{"compound": "BaMnCl6 (barium manganese chloride)", "space_group": "C2/c, #15", "method": "r²SCAN+U+rVV10", "net magnetization [T]": 0.17}
{"compound": "ScMnP (scandium manganese phosphide)", "space_group": "Pnma, #62", "method": "r²SCAN", "net magnetization [T]": 0.75, "spin polarisation P(EF) [%]": -87}
{"compound": "CrCoRuSi", "space_group": "F-43m", "method": "r²SCAN", "net magnetization [T]": 0.73, "spin polarisation P(EF) [%]": 100}
{"compound": "CsRbV2Cl8 (cesium rubidium vanadium chloride)", "space_group": "R-3, #148", "method": "r²SCAN+U+rVV10", "net magnetization [T]": 0.12}
{"compound": "Y-Fe-Ni compound YFe2Ni", "space_group": "R-3m, #166", "method": "r²SCAN", "net magnetization [T]": 0.97, "spin polarisation P(EF) [%]": -45}
{"compound": "Ba-Zn-Sn compound Ba3Zn4Sn2", "space_group": "C2/m, #12", "method": "r²SCAN", "net magnetization [T]": 0.030, "spin polarisation P(EF) [%]": 33}
{"compound": "KCrSe2 (potassium chromium selenide)", "space_group": "R3m, #160", "method": "r²SCAN", "net magnetization [T]": 0.37, "observed": "KCrSe2 (R-3m): saturation moment per atom = 0.6825 μB (in a saturating field, 2 K, vibrating-sample magnetometry)"}
{"compound": "Rb3CuBr5 (rubidium copper bromide)", "space_group": "Ibam, #72", "method": "r²SCAN+rVV10", "net magnetization [T]": 0.038}
{"compound": "Rb2F3 (rubidium fluoride)", "space_group": "Cmc2_1, #36", "method": "r²SCAN", "net magnetization [T]": 0.12}
{"compound": "Ag2PO4", "space_group": "I4/mmm, #139", "method": "r²SCAN", "net magnetization [T]": 0.066, "spin polarisation P(EF) [%]": -15}
{"compound": "ZnMn2SnO6 (zinc manganese tin oxide)", "space_group": "R3, #146", "method": "r²SCAN+U", "net magnetization [T]": 0.86}
{"compound": "Sc-Ni-Rh-Pd compound ScNiRhPd", "space_group": "Pmmm, #47", "method": "r²SCAN", "net magnetization [T]": 0.22, "spin polarisation P(EF) [%]": -43}
{"compound": "RaPuO4 (radium plutonium oxide)", "space_group": "Pbcm, #57", "method": "r²SCAN+U", "net magnetization [T]": 0.23}
{"compound": "Ti2FeIrSb2 (titanium iron iridium antimonide)", "space_group": "R3m, #160", "method": "r²SCAN", "net magnetization [T]": 0.10, "spin polarisation P(EF) [%]": -83}
{"compound": "NaAm5Se8 (sodium americium selenide)", "space_group": "I-4, #82", "method": "r²SCAN+rVV10", "net magnetization [T]": 1.03, "spin polarisation P(EF) [%]": 100}
{"compound": "Hf-Ni-Al compound Hf2Ni9Al", "space_group": "P4/mmm, #123", "method": "r²SCAN", "net magnetization [T]": 0.041, "spin polarisation P(EF) [%]": -76}
{"compound": "La3Y2Mg", "space_group": "P4/mmm", "method": "r²SCAN", "net magnetization [T]": 0.053, "spin polarisation P(EF) [%]": 18}
{"compound": "Ag3NiF6 (silver nickel fluoride)", "space_group": "P2_1/c, #14", "method": "r²SCAN+U", "net magnetization [T]": 0.087}
{"compound": "Ti-Cu-Al compound Ti3Cu2Al", "space_group": "P4/mmm, #123", "method": "r²SCAN", "net magnetization [T]": 0.11, "spin polarisation P(EF) [%]": 7}
{"compound": "Na2CoMn2S6 (sodium cobalt manganese sulfide)", "space_group": "C2/m, #12", "method": "r²SCAN", "net magnetization [T]": 0.40, "spin polarisation P(EF) [%]": 100}
{"compound": "PbSc3(BO3)4", "space_group": "R32, #155", "method": "r²SCAN", "net magnetization [T]": 0.042, "spin polarisation P(EF) [%]": 48}
{"compound": "V-Fe-Ni-Ir compound VFeNiIr", "space_group": "Pmmm, #47", "method": "r²SCAN", "net magnetization [T]": 0.41, "spin polarisation P(EF) [%]": -65}
{"compound": "Li4FeTeO6", "space_group": "C2, #5", "method": "r²SCAN+U", "net magnetization [T]": 0.41}
{"compound": "CsAgNpCl6 (cesium silver neptunium chloride)", "space_group": "Imma, #74", "method": "r²SCAN+U", "net magnetization [T]": 0.11}
{"compound": "Fe-Ni compound FeNi5", "space_group": "Cmmm, #65", "method": "r²SCAN", "net magnetization [T]": 1.20, "spin polarisation P(EF) [%]": -55}
{"compound": "Na3CoCr3S8 (sodium cobalt chromium sulfide)", "space_group": "R-3m, #166", "method": "r²SCAN", "net magnetization [T]": 0.34, "spin polarisation P(EF) [%]": 96}
{"compound": "Li4Mn3FeO8 (lithium manganese iron oxide)", "space_group": "R-3m, #166", "method": "r²SCAN+U", "net magnetization [T]": 0.56}
{"compound": "Ni(NO3)2", "space_group": "Pa-3", "method": "r²SCAN+U", "net magnetization [T]": 0.23}
{"compound": "NaCaNpBr6 (sodium calcium neptunium bromide)", "space_group": "P-31c, #163", "method": "r²SCAN+U", "net magnetization [T]": 0.15}
{"compound": "CuZnBr4 (copper zinc bromide)", "space_group": "I-4, #82", "method": "r²SCAN+rVV10", "net magnetization [T]": 0.068}
{"compound": "K3LiPa3Se8 (potassium lithium protactinium selenide)", "space_group": "R-3m, #166", "method": "r²SCAN+rVV10", "net magnetization [T]": 0.076}
{"compound": "Ti5Co6In", "space_group": "Cmmm", "method": "r²SCAN", "net magnetization [T]": 0.36, "spin polarisation P(EF) [%]": 96}